When Al₃Np (space group Pm3̄m, cubic) is calculated with DFT (r2SCAN), the largest spin moment within a sphere is 3.54 μB. Experiment gives Al3Np (Pm-3m) an ordered moment of 1.3 μB (for Np, roughly, at a low temperature, by neutron diffraction and Mössbauer spectroscopy, on a polycrystal).